First-principles data

## LaYInGa (P4mm), neutral In-on-La antisite, 32-atom cell, from the pure elements
r2SCAN+D3(BJ)-ATM+SOC results
remark: doubtful: it includes the strain energy of another functional's geometry
energy of formation: 0.76 eV

## L12 trinickel aluminide
AM05 results
density of states within about 0.4 eV of the Fermi energy: 1.010 states/eV per atom
spin polarization near the Fermi level: -22.49 %
maximum local spin moment: 0.225 Bohr magnetons
experiment: ordered moment = 0.075 μB (cubic Cu3Au type (L1_2), for Ni, magnetisation)

## MgTl₂Cl₄(010) surface (C2/m, #12), 9.5 Å thick
hybrid DFT (HSE06) results
VBM depth below vacuum: 7.22 eV

## Ta₂Ni₃Al(10-10) surface (P6₃/mmc, #194), 12.6 Å thick
DFT (PBEsol) results
density of states within about 0.2 eV of the Fermi energy: 1.338 states/eV per atom

## KLiMgO₂ (C2/m, #12)
DFT (LDA) results
remark: doubtful: it includes the strain energy of another functional's geometry
ΔEf: -2.19 eV per atom

## La3ZnIn2 (P-3m1), (10-10) surface, 9.4 Å film
DFT (PBEsol) results
density of states within about 0.2 eV of the Fermi energy: 0.959 states/eV per atom

## AgNO3 (R-3c), neutral N vacancy, 30-atom cell
DFT (r2SCAN) results
calculated energy of the lowest unoccupied state relative to the highest occupied state: 0.995 eV

## Ir₃Si(101) surface (I4/mcm, #140), 6.6 Å thick
DFT (PBEsol) results
surface energy σ: 2.58 J/m2

## Co2Ni, (001) film, about 10 Å thick ({100} on the underlying cubic axes)
HSEsol results
remark: doubtful
spin polarization near the Fermi level: -15.26 %

## chalcopyrite copper indium selenide, Li at the In position, substituted fraction x = 1/10
r2SCAN+rVV10 results
substitution energy: -0.23 eV

## nickelous oxide (R-3m, #166), Te at the Ni position, substituted fraction x = 1/14
PBEsol+DMFT results
largest persistent d-electron local moment in the paramagnet: 1.877 Bohr magnetons
maximum instantaneous local moment of a d shell: 1.910 Bohr magnetons

## CsRbSrSe₂O₈ (R3m, #160)
PBE0 results
calculated bandgap: 6.81 eV

## TiSn₄S₅Se₅ (Cm, #8)
PET-OMAD-S+D3(BJ) (machine-learned potential) results
remark: doubtful: it relaxed to a cell whose proportions differ from the given one's by over 8%
Voigt–Reuss–Hill shear modulus: 24.12 GPa
aggregate Young's modulus Y (VRH): 61.35 GPa
Poisson's ratio (Voigt–Reuss–Hill average): 0.272

## Y₆MnSn₂, (10-10) surface slab, ~14 Å thick, indexed on the ordered crystal's axes, outermost Sn replaced by Ge
HSE12 results
magnetic moment: 0.02 μB per atom

## PtPdSi₂ (P2₁/m, #11), Al at the Si position (site 1 of 2), (100) biaxial strain ε∥ = -2% (ordered-cell indexing), 25% Al
DFT (PBEsol) results
cell parameter a: 5.699 Å
unit-cell parameter b: 3.480 Å
c-axis length: 5.864 Å
average bond length at the dopant site (8 nearest neighbors): 2.593 Å
change in cell volume per atom: 0.516 %

## CaFeOSe (Pnma, #62)
DFT (r2SCAN) results
maximum local spin moment: 3.175 Bohr magnetons
experiment: CaFeOSe (Cmc21): ordered moment = 3.52 μB (for Fe, 5 K, powder neutron diffraction)

## BeCuSeTe (Cc, #9)
MGGAC results
calculated bandgap: 0.00 eV

## In4Ga2As5Sb (P2)
hybrid DFT (HSE06) results
calculated widest DOS gap near the Fermi level EF: 0.402 eV
calculated energy of the lowest unoccupied state relative to the highest occupied state: 0.402 eV

## Ta₃In₂Se₆(10-11) surface (R32, #155), 5.0 Å thick
DFT (PBEsol) results
mean nearest-neighbour distance: 2.605 Å
z_max − z_min of the slab's atomic positions: 4.755 Å
shortest nearest-neighbor distance: 2.520 Å

## tungsten dinitride(10-11) surface (P6₄22, #181), 11.9 Å thick
DFT (r2SCAN) results
EA: 4.82 eV

## Rb2SrSn2Se4 (C2/m), (010) surface, 8.4 Å film
HISS results
VBM depth below vacuum: 4.55 eV

## Ti₂GaC MAX phase, In at the Ti position, substituted fraction x = 1/16
DFT (PBEsol) results
density of states within about 0.4 eV of the Fermi energy: 0.375 states/eV per atom

## LaH₂Cl (R-3m, #166)
PBEsol+D3 results
average electron effective mass: 2.84 m0

## K₂S₂O₅ (P2₁/m, #11), neutral vacancy on the S sublattice (next to 2 O), 36-atom host supercell
hybrid DFT (HSE06) results
calculated widest DOS gap near the Fermi level EF: 4.556 eV
calculated energy of the lowest unoccupied state relative to the highest occupied state: 4.556 eV